Simulation summary

cubic TaCoGe (F-43m) / PBEsol+DMFT / calculated bandgap energy: 1.1 eV
InGaS3 (Cmc21) / r2SCAN+D3(BJ) / calculated bandgap energy: 2.3 eV [measured: InGaS3 (P61): band gap = 2.73 eV (imaging spectroscopic ellipsometry)]
cubic MnRh2Sb (Fm-3m), in the unit cell of MnCo2Sb / LDA (VWN) / calculated bandgap energy: 0.0 eV
tetragonal EuTi2Ir2 (I4/mmm) / PBEsol+U / calculated bandgap energy: 0.0 eV